Calculated properties

compound	space group	system	functional	calculated minimum direct energy gap [eV]	experiment
PtS8Sn3	P2/m	nanosheet, 1 ML	HSE06+D3	2.622	-
Bi2Hf2PdRu	I-42d	(0 1 0) surface plane, slab thickness = 4.5 Å	DFT-HSE06	0.626	-
lithium zirconium oxide (Li2ZrO3)	Cmmm	(1 0 0) surface plane, slab thickness = 6.3 Å	mTASK	3.031	bulk Li2ZrO3 (C2/c): smallest direct gap 5.5 eV (powder, UV-vis diffuse reflectance)
F3GeK	-	(100)-oriented film, around 14 Å in thickness, indices relative to the ordered structure's axes, outermost K exchanged for Na	DFT-HSE06	4.408	-
InHBr	C2/m	(001) surface, 4.5 Å film	DFT-HSE06	3.726	-
KTe	P63/mmc	(11-20) surface, 13.9 Å film	DFT-HSE06	1.525	-
Cd3Hg2SeTe4	R3m	(11-20) surface, 4.5 Å film	N12-SX	2.362	-
Cd2SeTe2Zn	Cmc21	-	WC	0.762	-
CdMg2O4Zn	P3m1	(11-20) surface plane, slab thickness = 6.7 Å	HSEsol	2.982	-
Li2N2Ti	P-3m1	(11-20) surface plane, slab thickness = 4.6 Å	HSE12s	2.188	-
Ca5MgS6	C2/m	(0 1 0) surface plane, slab thickness = 11.8 Å	DFT-HSE06	3.373	-
AgS2Y	P3m1	(11-20) surface plane, slab thickness = 10.0 Å	DFT-HSE06	3.216	-
chalcopyrite CdSb2Si	-	(1 1 0) surface plane, slab thickness = 6.7 Å	TASK	0.456	-
BaLiP	P-6m2	-	DFT-HSE06	1.371	-
arsenopyrite-type AsFeSe	-	(0 1 0) surface plane, slab thickness = 11.6 Å	HISS	1.341	bulk AsFeSe (P21/c): band gap 0.6 eV (Arrhenius slope of resistivity)
AlAuS2	P2/c	(1 1 0) surface plane, slab thickness = 9.4 Å	DFT-HSE06	2.131	-